crystal & space group & case & theory & volume [Å³/atom] & measured \\
\hline
YNiNbO5 & Pc & - & r2SCAN+U & 11.9 & - \\
Sr3WP4 & C2/m & - & r²SCAN & 27.1 & - \\
ordered chalcopyrite ZnSnP2 & - & - & r²SCAN & 22.6 & - \\
IrP2O5 & P-1 & - & r²SCAN & 13.2 & - \\
AlNbMoO7 & P-1 & - & r2SCAN+rVV10 & 11.0 & - \\
Na3Os5Pb2 & P-1 & no spin & r²SCAN & 21.8 & - \\
Co2FeSbO6 & R3 & - & r2SCAN+U & 10.8 & - \\
NbVP2S6 & C2 & - & r²SCAN & 20.6 & - \\
HoCoFeCl7 & P-1 & - & r2SCAN+U+rVV10 & 25.9 & - \\
Mn2Al & Fd-3m & - & GGA-PBEsol & 11.8 & - \\
FeTe2 & Pa-3 & - & r²SCAN & 24.7 & FeTe2 (Pnnm): volume 21.44 Å³/atom (diffraction) \\
MoCoP4 & P21212 & - & r2SCAN+rVV10 & 14.2 & - \\